Computed values

## Ca₃Mn₂O₇ (space group Cmcm)
B3LYP results
calculated band gap Eg: 2.07 eV
experiment: Ca3Mn2O7 (Cmc21): band gap 1.29 eV (polycrystal, 295 K, diffuse reflectance)